Computed values

When Ti2Ga (P63/mmc) is measured, the volume is 16.15 Å³/atom (diffraction). Calculations on Ti$_{2}$Ga (No. 140) with DFT (r2SCAN) yield an atomic volume of 17 Å³ per atom.